TiW2Ga (P4/mmm)
functional: PET-OMat-S (machine-learned potential)
cell volume per atom: 16 Å3/atom

SeTe<sub>2</sub>Zn<sub>3</sub> (P6<sub>3</sub>mc, No. 186)
functional: Stillinger-Weber (force field)
cell volume per atom: 26 Å3/atom

BiCdK<sub>3</sub>MgO<sub>6</sub> (C2, No. 5)
functional: r²SCAN
cell volume per atom: 14 Å3/atom

Ta2TiV2N5 (P3m1)
functional: r2SCAN+SOC
cell volume per atom: 10 Å3/atom

Ge<sub>2</sub>NbSc<sub>2</sub>Ta (P-4m2, No. 115)
functional: GGA-PBEsol
cell volume per atom: 18 Å3/atom

AlCuNiZr (P-3m1, No. 164)
functional: HSE06
cell volume per atom: 15 Å3/atom

InNi<sub>2</sub>Zn (P6<sub>3</sub>/mmc, No. 194)
functional: r²SCAN
cell volume per atom: 14 Å3/atom

F<sub>2</sub>OSeY<sub>2</sub> (R-3m, No. 166)
functional: GGA-PBEsol
cell volume per atom: 15 Å3/atom

F<sub>6</sub>SrTi (Fm-3m, No. 225)
functional: PET-MAD-S 1.6 (machine-learned potential)
cell volume per atom: 20 Å3/atom

Hf<sub>4</sub>Mg<sub>3</sub>Zr<sub>2</sub> (P-1, No. 2), external pressure of 2 GPa
functional: r²SCAN
cell volume per atom: 22 Å3/atom

AuPdTi<sub>6</sub> (Pm-3, No. 200)
functional: LDA
cell volume per atom: 15 Å3/atom

Ba<sub>3</sub>Ni<sub>4</sub>Si<sub>4</sub>Sr (I4mm, No. 107)
functional: BEEF-vdW
cell volume per atom: 26 Å3/atom

Cd<sub>2</sub>HgMg<sub>2</sub>Te<sub>5</sub> (Imm2, No. 44), ε<sub>biax</sub> = -0.8% in the (100) plane
functional: r²SCAN
cell volume per atom: 34 Å3/atom

A15 Nb<sub>3</sub>Si, uniaxial strain ∥ [110]: +0.5%
functional: MS-PBEl
cell volume per atom: 17 Å3/atom
observed: unstrained Nb3Si (Pm-3m): volume = 18.79 Å³/atom (diffraction)

Mg<sub>2</sub>Si (P4/nmm, No. 129)
functional: r²SCAN
cell volume per atom: 20 Å3/atom
observed: Mg2Si (Fm-3m): volume = 21.34 Å³/atom (diffraction)

CNbSiZr (P-6m2, No. 187)
functional: r²SCAN
cell volume per atom: 15 Å3/atom

BaCl<sub>4</sub>I<sub>4</sub>Sr<sub>3</sub> (I4mm, No. 107)
functional: HSE06
cell volume per atom: 37 Å3/atom

CoNbTi<sub>4</sub> (P4/mmm, No. 123)
functional: HSEsol
remark: doubtful
cell volume per atom: 16 Å3/atom

Co<sub>2</sub>MoTi<sub>3</sub> (P4/mmm, No. 123)
functional: MS-B86bl
cell volume per atom: 14 Å3/atom

BaF<sub>6</sub>Pd (Fm-3m, No. 225)
functional: WC
cell volume per atom: 22 Å3/atom

LiInS2 (P-3m1)
functional: r²SCAN
cell volume per atom: 19 Å3/atom
observed: LiInS2 (Pna21): volume = 22.43 Å³/atom (diffraction)

Mg2Au4Se5S3 (P1)
functional: r²SCAN
cell volume per atom: 21 Å3/atom

H3BOF4 (P-1), at 4.5 GPa
functional: r2SCAN+D4
cell volume per atom: 8 Å3/atom
observed: H3BOF4 (P-1) at ambient pressure: volume = 9.84 Å³/atom (diffraction)

Au<sub>2</sub>HgScSi<sub>2</sub> (P-6m2, No. 187)
functional: vdW-DF-cx
cell volume per atom: 18 Å3/atom

Na3Ba2CaP2Sb (Amm2)
functional: AM05
cell volume per atom: 28 Å3/atom

Al<sub>2</sub>AsGa<sub>2</sub>Sb<sub>3</sub> (P3m1, No. 156)
functional: GGA-PBEsol
cell volume per atom: 27 Å3/atom

Br<sub>2</sub>Ca (Fm-3m, No. 225)
functional: r²SCAN
cell volume per atom: 30 Å3/atom
observed: Br2Ca (Pnnm): volume = 32.74 Å³/atom (diffraction)

Al<sub>5</sub>Ta<sub>3</sub> (Fmm2, No. 42)
functional: HSEsol
cell volume per atom: 16 Å3/atom

CdGeNa<sub>2</sub>Se<sub>2</sub>Te<sub>2</sub> (C2, No. 5)
functional: PET-OMAD-S (machine-learned potential)
cell volume per atom: 28 Å3/atom

MgIr3 (Imm2)
functional: HSE12
cell volume per atom: 14 Å3/atom

IrPt4Al5 (P4/m)
functional: PET-MAD-S 1.6 (machine-learned potential)
cell volume per atom: 14 Å3/atom

ClCsHRb (R3m, No. 160), ε<sub>biax</sub> = +0.8% in the (0001) plane
functional: LC-ωPBE
cell volume per atom: 35 Å3/atom